Simulation summary

## Ba₃SrHf₂Se₄S₄ (space group P1, No. 1)
r2SCAN results
static k value: 10

## NaAg₂ScCl₆ (space group R3̄, No. 148)
PBEsol results
static k value: 10

## chalcopyrite LiInTe₂ (space group I4̄2d, No. 122), +2.4% biaxial strain in the (110) plane
PBEsol results
static k value: 10
lab value: unstrained LiInTe2 (tetragonal, I-42d): static permittivity = 7.9

## KAuO₂ (space group C2/m, No. 12)
PBEsol results
static k value: 7

## InCdGaF₆ (space group P312, No. 149)
PBEsol results
static k value: 11

## orthorhombic Bi₂SiO₅ (space group Cmc2₁, No. 36), -1% biaxial strain in the (100) plane
r2SCAN results
static k value: 35
lab value: unstrained Bi2SiO5 (orthorhombic, Cmc21): static permittivity = 30

## YAuO2 (space group R-3m)
r²SCAN+D3(BJ)-ATM results
static k value: 11

## CsKBrI (space group R3m, No. 160), -1% uniaxial strain along [0001]
r2SCAN results
static k value: 5

## CsCl-type BaTe, -1.5% biaxial strain in the (001) plane
PBEsol results
remark: doubtful
static k value: 28

## LaYO2H2 (space group P-4m2), 1 + 1 superlattice
LDA results
static k value: 16

## MgCaZn₃O₅ (space group Imm2, No. 44)
PBEsol results
static k value: 9

## Ag3AlGa2O6 (space group C2/m)
r2SCAN results
static k value: 10

## Sr₂GeO₄ (space group Ama2, No. 40), -3% biaxial strain in the (010) plane
r2SCAN results
static k value: 11

## Cs₂La₂ZnCdS₆ (space group Amm2, No. 38)
PBEsol results
static k value: 12

## α-cristobalite GeO₂, +2.25% uniaxial strain along [100], other dimensions held
PBEsol results
static k value: 6
lab value: unstrained GeO2 (P42/mnm): static permittivity = 14.5 (single crystal, in the basal plane, infrared reflectance)

## Ag₃TiF₇ (space group R3m, No. 160), -1% uniaxial strain along [11-20]
PBEsol results
static k value: 11

## LaLuV₂O₈ (space group I4̄m2, No. 119)
PBEsol results
static k value: 13

## MgCdZnSe3 (space group Imm2)
r2SCAN results
static k value: 9

## MgCd₄SeTe₄ (space group Imm2, No. 44)
PBEsol results
remark: doubtful
static k value: 11

## Sc₂Ga₃AlN₆ (space group Cmmm, No. 65)
PBEsol results
remark: doubtful
static k value: 76

## scheelite-type YVO4 (space group I41/a), +1% uniaxial strain along [001]
PBEsol results
static k value: 17
lab value: unstrained YVO4 (I41/amd): static permittivity = 9.9 (polycrystal, microwave dielectric measurement)

## Cs₂Pb₂O₃ (space group I2₁3, No. 199)
PBEsol results
static k value: 10

## Na₂PbI₄ (space group Cmmm, No. 65), +2.4% biaxial strain in the (001) plane, other dimensions held
r2SCAN results
static k value: 11

## MgS₂ (space group Pa3̄, No. 205)
PBEsol results
static k value: 9

## MgCa₂F₆ (space group P3̄1m, No. 162), +1.5% uniaxial strain along [0001]
r2SCAN results
static k value: 7

## K2LaYTe4 (space group P2/m)
PBEsol results
static k value: 13

## SrSnF₆ (space group Fm3̄m, No. 225)
LDA results
static k value: 4

## RaPbWO6 (space group P312)
r2SCAN results
static k value: 23

## CsLaO₂ (space group R3̄m, No. 166)
PBEsol results
static k value: 24

## Mg₂GeO₄ (space group Cmc2₁, No. 36), at 5 GPa
r²SCAN+D3(BJ) results
static k value: 15

## Li₂SrO₂ (space group P3̄m1, No. 164)
r2SCAN results
static k value: 11

## TaAsO₅ (space group P4/nmm, No. 129), -3.6% uniaxial strain along [110], other dimensions held
r2SCAN results
static k value: 14